Simulation summary

## cubic barium fluoride (Fm-3m)
GGA-PBEsol results
calculated smallest valence-to-conduction band gap at the same k-point: 6.948 eV
experiment: smallest direct gap = 11.0 eV (far-UV reflectance)